Ba1 N3 W1 (P1) by r2SCAN shifted to the HSE06 gap -> RI (long-wavelength limit) 2.52, electronic part of the relative permittivity (εel) 6.35, RI at 589 nm 2.91, optical anisotropy Δn in the long-wavelength limit 0.584, Δn at 589 nm 1.165, absorption threshold for vertical transitions at α = 1 μm⁻¹ 2.47 eV
Al2 Ca5 O14 Si3 (C2/c) by r2SCAN shifted to the HSE06 gap -> RI (long-wavelength limit) 1.77, electronic part of the relative permittivity (εel) 3.13, RI at 589 nm 1.79, optical anisotropy Δn in the long-wavelength limit 0.016, Δn at 589 nm 0.016, Abbe no. 67
H7 Ir1 Rb2 (C2/c) by r2SCAN shifted to the HSE06 gap -> RI (long-wavelength limit) 1.72, electronic part of the relative permittivity (εel) 2.94, RI at 589 nm 1.75, optical anisotropy Δn in the long-wavelength limit 0.022, Δn at 589 nm 0.028, Abbe no. 33
F9 K3 Mg2 Zn1 (P-3m1) by r2SCAN shifted to the HSE06 gap -> RI (long-wavelength limit) 1.43, electronic part of the relative permittivity (εel) 2.03, RI at 589 nm 1.43, optical anisotropy Δn in the long-wavelength limit 0.000, Δn at 589 nm 0.000, Abbe no. 120
cesium manganese tribromide (P63/mmc) by r2SCAN+U+rVV10 shifted to the HSE06 gap -> RI (long-wavelength limit) 1.84, electronic part of the relative permittivity (εel) 3.39, RI at 589 nm 1.88, optical anisotropy Δn in the long-wavelength limit 0.016, Δn at 589 nm 0.017, Abbe no. 32
AcI3 (P63/m) by r2SCAN shifted to the HSE06 gap + SOC -> RI (long-wavelength limit) 2.17, electronic part of the relative permittivity (εel) 4.73, RI at 589 nm 2.26, optical anisotropy Δn in the long-wavelength limit 0.043, Δn at 589 nm 0.048, Abbe no. 18
Al1 La3 S6 (Cmc21) by r2SCAN+rVV10 shifted to the HSE06 gap -> RI (long-wavelength limit) 2.35, electronic part of the relative permittivity (εel) 5.53, RI at 589 nm 2.47, optical anisotropy Δn in the long-wavelength limit 0.040, Δn at 589 nm 0.053, Abbe no. 15
Ca1 La2 O6 Pt1 (P21/c) by r2SCAN shifted to the HSE06 gap -> RI (long-wavelength limit) 2.14, electronic part of the relative permittivity (εel) 4.56, RI at 589 nm 2.19, optical anisotropy Δn in the long-wavelength limit 0.034, Δn at 589 nm 0.037, Abbe no. 31
Ag2 Br6 Tl1 Y1 (R3) by r2SCAN+rVV10 shifted to the HSE06 gap -> RI (long-wavelength limit) 2.03, electronic part of the relative permittivity (εel) 4.10, RI at 589 nm 2.09, optical anisotropy Δn in the long-wavelength limit 0.007, Δn at 589 nm 0.007, Abbe no. 21
Ag2 Bi2 Cl2 S3 (P-1) by r2SCAN shifted to the HSE06 gap -> RI (long-wavelength limit) 2.61, electronic part of the relative permittivity (εel) 6.83, RI at 589 nm 2.82, optical anisotropy Δn in the long-wavelength limit 0.157, Δn at 589 nm 0.209, absorption threshold for vertical transitions at α = 1 μm⁻¹ 2.76 eV
C10H10Cl4CuN2S (P-1) by r2SCAN+rVV10 shifted to the HSE06 gap -> RI (long-wavelength limit) 1.82, electronic part of the relative permittivity (εel) 3.33, RI at 589 nm 1.88, optical anisotropy Δn in the long-wavelength limit 0.268, Δn at 589 nm 0.302, Abbe no. 18
Sr2CdO2Br2 (C2/m) by r2SCAN shifted to the HSE06 gap -> RI (long-wavelength limit) 1.87, electronic part of the relative permittivity (εel) 3.51, RI at 589 nm 1.91, optical anisotropy Δn in the long-wavelength limit 0.030, Δn at 589 nm 0.034, Abbe no. 32
F12 K1 Li3 Mn4 (Im-3) by r2SCAN+U shifted to the HSE06 gap -> RI (long-wavelength limit) 1.47, electronic part of the relative permittivity (εel) 2.17, RI at 589 nm 1.48, Abbe no. 74, absorption threshold for vertical transitions at α = 1 μm⁻¹ 6.24 eV, theoretical blueshift of the absorption onset from the bandgap 0.81 eV
Br8 Cs1 Sr2 Y1 (P2/m) by r2SCAN+rVV10 shifted to the HSE06 gap -> RI (long-wavelength limit) 1.74, electronic part of the relative permittivity (εel) 3.02, RI at 589 nm 1.77, optical anisotropy Δn in the long-wavelength limit 0.033, Δn at 589 nm 0.035, Abbe no. 31
K2 S1 Se2 V1 (P-1) by r2SCAN+rVV10 shifted to the HSE06 gap -> RI (long-wavelength limit) 2.21, electronic part of the relative permittivity (εel) 4.88, RI at 589 nm 2.54, optical anisotropy Δn in the long-wavelength limit 0.353, Δn at 589 nm 0.748, absorption threshold for vertical transitions at α = 1 μm⁻¹ 2.12 eV
Bi2 Ce1 Se6 Tl3 (C2/m) by r2SCAN+rVV10 shifted to the HSE06 gap -> RI (long-wavelength limit) 3.11, electronic part of the relative permittivity (εel) 9.64, RI at 589 nm 3.46, optical anisotropy Δn in the long-wavelength limit 0.040, Δn at 589 nm 0.068, absorption threshold for vertical transitions at α = 1 μm⁻¹ 2.82 eV
BiTeI (P3m1) by r2SCAN shifted to the HSE06 gap + SOC -> RI (long-wavelength limit) 3.84, electronic part of the relative permittivity (εel) 14.8, RI at 589 nm 4.18, optical anisotropy Δn in the long-wavelength limit 0.673, Δn at 589 nm 0.050, absorption threshold for vertical transitions at α = 1 μm⁻¹ 0.58 eV [experiment: electronic permittivity 19 (in the basal plane)]
Y2S3 (Ia-3) by r2SCAN+rVV10 shifted to the HSE06 gap -> RI (long-wavelength limit) 2.32, electronic part of the relative permittivity (εel) 5.40, RI at 589 nm 2.44, Abbe no. 15, absorption threshold for vertical transitions at α = 1 μm⁻¹ 3.79 eV, theoretical blueshift of the absorption onset from the bandgap 0.65 eV [experiment: Y2S3 (P21/m): refractive index 2.61 (at 589 nm, only one index listed)]
Cs2LiCmCl6 (Fm-3m) by r2SCAN+rVV10 shifted to the HSE06 gap -> RI (long-wavelength limit) 1.71, electronic part of the relative permittivity (εel) 2.92, RI at 589 nm 1.73, Abbe no. 50, absorption threshold for vertical transitions at α = 1 μm⁻¹ 6.25 eV, theoretical blueshift of the absorption onset from the bandgap 0.16 eV
C13H10BrN3O3 (P-1) by r2SCAN+rVV10 shifted to the HSE06 gap -> RI (long-wavelength limit) 1.85, electronic part of the relative permittivity (εel) 3.41, RI at 589 nm 1.91, optical anisotropy Δn in the long-wavelength limit 0.353, Δn at 589 nm 0.404, Abbe no. 17
F6 Ge1 Mn1 Tl2 (Fm-3m) by r2SCAN+U shifted to the HSE06 gap -> RI (long-wavelength limit) 1.86, electronic part of the relative permittivity (εel) 3.48, RI at 589 nm 1.91, Abbe no. 23, absorption threshold for vertical transitions at α = 1 μm⁻¹ 3.61 eV, theoretical blueshift of the absorption onset from the bandgap 0.17 eV
I6 In2 Pr1 Tl1 (R3) by r2SCAN+rVV10 shifted to the HSE06 gap -> RI (long-wavelength limit) 2.25, electronic part of the relative permittivity (εel) 5.05, RI at 589 nm 2.42, optical anisotropy Δn in the long-wavelength limit 0.080, Δn at 589 nm 0.122, Abbe no. 8.1
Ca3 Mn2 O6 (I4/mmm) by r2SCAN+U shifted to the HSE06 gap -> RI (long-wavelength limit) 2.05, electronic part of the relative permittivity (εel) 4.19, RI at 589 nm 2.11, optical anisotropy Δn in the long-wavelength limit 0.083, Δn at 589 nm 0.094, Abbe no. 20
Hf2 K3 Na1 S6 (C2/m) by r2SCAN shifted to the HSE06 gap -> RI (long-wavelength limit) 2.25, electronic part of the relative permittivity (εel) 5.07, RI at 589 nm 2.39, optical anisotropy Δn in the long-wavelength limit 0.106, Δn at 589 nm 0.149, Abbe no. 12
Hg1 Rb1 Te3 Tm1 (Cmcm) by r2SCAN+rVV10 shifted to the HSE06 gap -> RI (long-wavelength limit) 2.71, electronic part of the relative permittivity (εel) 7.34, RI at 589 nm 3.06, optical anisotropy Δn in the long-wavelength limit 0.268, Δn at 589 nm 0.327, absorption threshold for vertical transitions at α = 1 μm⁻¹ 1.80 eV
Br2 Cl1 Fr3 (P-3m1) by r2SCAN+rVV10 shifted to the HSE06 gap -> RI (long-wavelength limit) 1.64, electronic part of the relative permittivity (εel) 2.70, RI at 589 nm 1.67, optical anisotropy Δn in the long-wavelength limit 0.002, Δn at 589 nm 0.002, Abbe no. 39
iron oxyfluoride (P41212) by r2SCAN+U shifted to the HSE06 gap -> RI (long-wavelength limit) 2.00, electronic part of the relative permittivity (εel) 3.99, RI at 589 nm 2.09, optical anisotropy Δn in the long-wavelength limit 0.024, Δn at 589 nm 0.015, Abbe no. 13
Cd1 Ce1 Cs1 Se3 (Cmcm) by r2SCAN+rVV10 shifted to the HSE06 gap -> RI (long-wavelength limit) 2.11, electronic part of the relative permittivity (εel) 4.45, RI at 589 nm 2.18, optical anisotropy Δn in the long-wavelength limit 0.087, Δn at 589 nm 0.100, Abbe no. 23
Ba1 H9 Mg2 Rb3 (P-3m1) by r2SCAN shifted to the HSE06 gap -> RI (long-wavelength limit) 1.77, electronic part of the relative permittivity (εel) 3.14, RI at 589 nm 1.83, optical anisotropy Δn in the long-wavelength limit 0.018, Δn at 589 nm 0.017, Abbe no. 19
C12H14N2O2S2 (P-1) by r2SCAN+rVV10 shifted to the HSE06 gap -> RI (long-wavelength limit) 1.82, electronic part of the relative permittivity (εel) 3.32, RI at 589 nm 1.89, optical anisotropy Δn in the long-wavelength limit 0.195, Δn at 589 nm 0.252, Abbe no. 16
RbTlHgCl6 (P312) by r2SCAN+rVV10 shifted to the HSE06 gap -> RI (long-wavelength limit) 1.80, electronic part of the relative permittivity (εel) 3.26, RI at 589 nm 1.86, optical anisotropy Δn in the long-wavelength limit 0.015, Δn at 589 nm 0.018, Abbe no. 21
KTP-type rubidium titanyl phosphate by r2SCAN shifted to the HSE06 gap -> RI (long-wavelength limit) 1.82, electronic part of the relative permittivity (εel) 3.30, RI at 589 nm 1.86, optical anisotropy Δn in the long-wavelength limit 0.073, Δn at 589 nm 0.084, Abbe no. 27 [experiment: refractive index 1.8889 (at 632.8 nm, greatest principal value), size of the birefringence 0.0884 (at 1064 nm)]